* GaInLa2O6 (space group R-3, rhombohedral): PBE0 lowest optical-branch frequency at the BZ center (negative for an imaginary mode) 41.85 cm⁻¹
* Ba3SrC8 (space group C2), +3.6% shear strain between [100] and [010]: hybrid DFT (HSE06) (remark: without LO-TO splitting) top zone-centre optical mode 1943 cm⁻¹
* LaPdInGa2 (space group I-4m2): r²SCAN+SOC ΔHf -0.73 eV per atom
* RuB (space group P-6m2), -1% biaxial strain in the (10-10) plane: PET-OMAD-S (machine-learned potential) atomic volume 9.8 Å³/atom
* Al2GaAuCa (space group I4mm, tetragonal): hybrid DFT (HSE06) bulk elastic modulus 76 GPa
* VCdAg2Te4 (space group I-42m, tetragonal): TM ΔHf -0.03 eV per atom
* AlFe (space group Imma, orthorhombic), at a pressure of 6 GPa: DFT (LDA) calculated E_gap 0.00 eV; vs experiment: AlFe (Pm-3m) at ambient pressure: band gap = 0 eV (metallic, no gap)
* Zn2SnMg2O5 (space group R3m, rhombohedral): DFT (r2SCAN) ΔHf -1.91 eV per atom